Q: What does r2SCAN, intrinsic part, bands filled at 300 K give for cadmium polonide (CdPo) [F4̄3m]?
A: The spin-Hall conductivity (SHC) at the r²SCAN level is 18 ħ/e S/cm and the collinear spin Hall conductivity from r2SCAN with spins parallel to the spin current is 0 ħ/e S/cm.

Task: estimate the Meep, on r2SCAN result for In₃O₄ [Fd3̄m].
Answer: ER of the wire-grid polarizer (WGP) at 248 nm 11.2 dB and TM transmittance of the wire-grid polarizer at 248 nm 60 %

Q: What does vdW-DF3-opt2 give for ordered Sn₀.₅Ge₀.₅S₂ [P2/m]?
A: The computed band gap Eg is 0.74 eV.

Q: What does Boltzmann equation in the hybrid HSE06 give for cupric chromite (CuCr₂O₄) [I4₁/amd]?
A: The average fractional linewidth Γ/ω at T = 300 K from the HSE06 phonon BTE is 2.20 %.

Q: What does r²SCAN give for BaIrGa3 [Imma]?
A: The density ρ is 8.06 g/cm³, the signed distance to the hull of all other phases (positive above) is -1 meV/atom, the cohesive energy is 4.13 eV per atom and the DOS at the Fermi level is 0.27 per eV per atom.

Task: estimate the HSE result for CuSbS₃ [Cc].
Answer: computed band gap Eg 0.80 eV

Q: What does r²SCAN give for disilver sulfate (Ag₂SO₄) [Fd3̄m]?
A: The formation energy from the elements is -0.94 eV per atom.
When Ag2SO4 (II, Fddd) is measured, the formation enthalpy is -170.5 kcal/mol, or -1.0562 eV/atom (298 K).

Task: estimate the r2SCAN+rVV10 result for the (100) surface of In2TeSe4 [I4/m].
Answer: γ_surf 0.36 J/m²

Task: estimate the r2SCAN, for the best-conducting or the mean polarisation result for PbTaSe₂ [P6̄m2] (remark: above a zero of ε1 at 1.45 eV that is too damped to count).
Answer: Epl of the lowest plasmon mode (best-conducting or average polarization) 17.95 eV

Task: estimate the the Bethe-Salpeter equation for an X-ray absorption spectrum (on r2SCAN's bands) result for Zn₂InPN₄ [Pmn2₁].
Answer: N K-edge XANES first-peak cross section (BSE) 2.26 Mb

Task: estimate the r²SCAN result for Mg₂TaN₃ [Cmc2₁].
Answer: net spin moment 0.00 Bohr magnetons per atom

Q: What does r2SCAN+rVV10 give for strontium dialuminate (SrAl₄O₇) [C2/c]?
A: The volume is 13.0 Å³/atom.
Measurements on it find a volume of 13.03 Å³/atom (diffraction).

Task: estimate the r²SCAN result for PrRh₃B [Pm3̄m] (remark: 4f moments left out; the magnetic order is undecided).
Answer: largest local moment 0.22 μ_B, μ_0M_s 0.09 T, magnitude of the spin polarisation P at the Fermi energy 20 % and ferromagnetic stabilization energy relative to the lowest competing magnetic order 3 meV per magnetic atom

Task: estimate the r²SCAN result for K₂NaAs [P6₃/mmc].
Answer: density ρ 2.27 g/cm³, signed distance to the hull of all other phases (positive above) -21 meV/atom and cohesive energy 1.93 eV per atom

Q: What does Boltzmann equation in r2SCAN+U give for Hg₂W₃O₈ [P6₃mc]?
A: The off-diagonal share of the phonon thermal conductivity at 300 K in an r2SCAN+U BTE calculation is 14.57 %, the lattice thermal conductivity anisotropy κ_max/κ_min at 300 K (r2SCAN+U) is 1.29, the smallest principal value of the r2SCAN+U lattice thermal conductivity tensor at 300 K is 1.77 W/(m·K), the mean relative phonon linewidth at 300 K (r2SCAN+U) is 2.3 % and the average lattice thermal conductivity at 300 K from the Boltzmann transport equation with r2SCAN+U is 2.11 W/(m·K).

Q: What does evGW0 from r2SCAN give for Ga₂SiS [I4̄2d]?
A: The minimum vertical QP gap in eigenvalue-only self-consistent GW with fixed W (evGW0) is 2.46 eV.

Task: estimate the r²SCAN result for Fe₅Ir₃ [Cmmm].
Answer: K0 237 GPa

Task: estimate the r²SCAN result for Nb₃C₂ [Fddd].
Answer: formation energy from the elements -0.63 eV per atom

Task: estimate the r²SCAN result for a (011)-oriented ScAs₅O₁₄ surface [Pnma].
Answer: γ_surf 0.49 J/m²

Task: estimate the r²SCAN result for Mg2CdZn2Se5 [Imm2].
Answer: κph,a (300 K, r2SCAN BTE) 8.27 W/(m·K), κph(300 K) parallel to b from the Peierls–Boltzmann equation at the r²SCAN level 5.21 W/(m·K), c-axis κ_lat at 300 K from first-principles Boltzmann transport (r²SCAN) 6.97 W/(m·K), phonon mean free path at 50% cumulative lattice thermal conductivity at 300 K (BTE, r2SCAN) 108.3 nm, mean κ_lat at 300 K with no phonon–isotope scattering (r2SCAN phonon BTE) 7.05 W/(m·K) and τ_4ph⁻¹/τ_tot⁻¹ for heat-carrying modes (r2SCAN-BTE, T = 300 K) 14.0 %

Task: estimate the r2SCAN with the gap of HSE06, with independent particles result for HfSnO4 [P2/c].
Answer: maximum principal index of refraction at λ = 532 nm 2.05

Task: estimate the r2SCAN+rVV10 result for magnesium thioindate (MgIn₂S₄) [P4₁22].
Answer: shear modulus 29 GPa and elastic modulus 76 GPa

Task: estimate the AMSET, without screening, in r2SCAN with spin-orbit coupling result for Cu₂ZnGeTe₂S₂ [Pmn2₁] (temperature: 600, carriers: electrons, doping: 19).
Answer: electron mobility at 600 K (AMSET) 24 cm2/V·s, S (AMSET, ne = 10¹⁹ cm⁻³, T = 600 K) -438 uV/K and AMSET power factor at 600 K and optimal electron doping 16.6 μW/(cm K²)

Q: What does r²SCAN give for a (112̄0)-oriented Ca₄CdSe₅ surface [R3m]?
A: The ionization energy is 5.24 eV.